Calculated properties

Task: estimate the MS2 result for B2 RuZr (pressure: 20 GPa).
Answer: density of states within about 0.2 eV of the Fermi energy 0.277 states/eV per atom and mean carrier speed at the Fermi energy 7.786 10⁵ m/s

Q: What does PBE0@PBE give for NaLiNb2O6 (R3) (at 1.5 GPa)?
A: The calculated Eg (direct) is 5.817 eV.

Q: What does PBE give for L12 Al₃Y?
A: The lowest zone-center optical phonon frequency (negative if imaginary) is 171.5 1/cm.

Task: estimate the LAK result for AlInN₂ (P3m1, No. 156).
Answer: calculated Eg (direct) 0.909 eV
Measurements on Al0.5In0.5N (alloy, wurtzite, P63mc) find an optical gap of 2.56 eV (film, sputtered on sapphire, degenerate n-type 10^20-10^21 cm-3, Burstein-Moss shifted).

Q: What does LDA give for AlGaN₂ (R3m, No. 160) (+1% equibiaxial strain in (0001))?
A: The lowest zone-center optical phonon frequency (negative if imaginary) is 181.1 1/cm.

Task: estimate the PBE result for AlGa₂As₃ (Imm2, No. 44) (-0.8% [010] uniaxial strain) (remark: doubtful).
Answer: ε∞ (isotropic average) 13.17 and zero-frequency electronic refractive index (directional average) 3.630

Q: What does PBE give for Nb2CoInS2 (Pm)?
A: The ΔHf is -0.47 eV atom⁻¹.

Task: estimate the CHGNet 0.3.0 (machine-learned potential) result for BiFeSrPbO₆ (F4̄3m, No. 216) (remark: not the ground state).
Answer: average volume per atom 14.0 Å3/atom

Q: What does PBE+D3(BJ) give for GeSSe (P3m1)?
A: The elastic stiffness coefficient c33 is 33.10 GPa.

Task: estimate the PBEsol result for SnCdO₃ (R32, No. 155) (+1.6% equibiaxial strain in (112̄0)) (remark: doubtful).
Answer: hole effective mass (harmonic mean over directions) 1.599 m_e

Task: estimate the PBEsol result for PbCdSSe (R3m, No. 160) (-0.8% equibiaxial strain in (0001)).
Answer: ε⊥ (normal to the (0001) plane) 0.907 %

Q: What does PBEsol give for HgZnAu₂Ca₃Sr₃ (Amm2, No. 38) (+1.2% equibiaxial strain in (001))?
A: The average volume per atom is 30.3 Å3/atom.

Q: What does LDA give for Sc₂GeSb₂Se₇ (P3̄m1, No. 164) (+1.5% equibiaxial strain in (0001))?
A: The calculated energy gap is 0.36 eV.

Task: estimate the HSE06 result for B3AlN4 (P-43m).
Answer: calculated Eg (direct) 5.013 eV

Q: What does PET-MAD-S 1.6 (machine-learned potential) give for AlB2-type YB₂ (P6/mmm, No. 191) (-3% [112̄0] uniaxial strain)?
A: The E(ε) − E(0) is 11.16 meV/atom and the stress along the uniaxial loading direction (positive for tension) is -9.938 GPa.

Q: What does PBEsol give for a sheet of Zn2SeTe (on the lattice of Sn2SeTe) (remark: doubtful: a control may not isolate what it is meant to, or may not be quite as described)?
A: The me* is 0.36 m_e.

Task: estimate the PBE result for SiHfCN (Cm, No. 8) (remark: doubtful).
Answer: density of states within about 0.2 eV of the Fermi energy 0.120 states/eV per atom

Q: What does PBE give for Rh₂O₃ (R3̄c, No. 167)?
A: The me* is 2.62 m_e.

Q: What does r2SCAN+rVV10 give for TaScO₄ (Pnc2, No. 30)?
A: The hole effective mass (harmonic mean over directions) is 2.772 m_e, the polycrystalline shear modulus in the Voigt-Reuss-Hill approximation is 79.18 GPa, the Young's modulus (Voigt–Reuss–Hill average) is 208.4 GPa, the Poisson's ratio νH in the Hill approximation is 0.316 and the isotropic aggregate VP is 6.510 km s⁻¹.

Q: What does EAM (force field) give for W2PtNi (Pmmm) (+1.5% biaxial strain in the (001) plane, other dimensions held)?
A: The E(ε) − E(0) is 8.040 meV/atom and the average in-plane normal stress (+ tensile, − compressive) is 5.463 GPa.

Task: estimate the HSE06@PBE result for an isolated sheet of GeSb₂S₄ (remark: doubtful).
Answer: electron affinity χ 5.79 eV

Task: estimate the PET-OMat-S (machine-learned potential) result for VCrF₆Cl₂ (Fm3̄m, No. 225).
Answer: bulk modulus B0 102 GPa

Task: estimate the HSEsol result for Tl₃AsSe₃ (R3m, No. 160) (at the lattice parameters of Tl₃AsS₃).
Answer: calculated Eg (direct) 0.778 eV
When unstrained Tl3AsSe3 (R3m) is measured, the band gap is 1.3 eV.

Q: What does PBEsol give for MnAgRb₂F₆ (Fm3̄m, No. 225)?
A: The ΔHf is -2.34 eV atom⁻¹.

Q: What does SevenNet-l3i5 (machine-learned potential) give for a sheet of InGaSe2?
A: The mean 2D Young's modulus is 39.84 N/m.

Task: estimate the SevenNet-0 (machine-learned potential) result for SnSi₇C₈ (P3m1, No. 156).
Answer: average volume per atom 11.2 Å3/atom

Task: estimate the PET-OMat-S (machine-learned potential) result for AlInCuTi (P4mm, No. 99) (remark: without LO-TO splitting).
Answer: top zone-centre optical mode 303 1/cm

Task: estimate the PBEsol+D3(BJ) result for CdBe₃S₂Te₂ (R3m, No. 160).
Answer: hole effective mass (harmonic mean over directions) 0.350 m_e

Q: What does RPBE give for rock-salt HfC (Fm3̄m, No. 225) (remark: without LO-TO splitting)?
A: The top zone-centre optical mode is 417 1/cm.

Task: estimate the BLYP result for Pb2ZrTiO6 (I4/m) (remark: without LO-TO splitting).
Answer: top zone-centre optical mode 737 1/cm

Q: What does LDA give for Sn₂GeTe₃S₂Se (P3m1, No. 156) (remark: doubtful: it includes the strain energy of another functional's geometry)?
A: The ΔHf is -0.14 eV atom⁻¹.

Task: estimate the LDA result for 2H-SiC (P6₃mc, No. 186) (initialized in the wurtzite phase).
Answer: average volume per atom 10.3 Å3/atom
Measurements on it find a volume of 10.34 Å³/atom (diffraction).